Simulation summary

Crystal & Theory & Volume per atom [Å³/atom] & expt. \\
\hline
B3 MgTe & AM05 & 34 & MgTe (P63mc): volume = 33.00 Å³/atom (diffraction) \\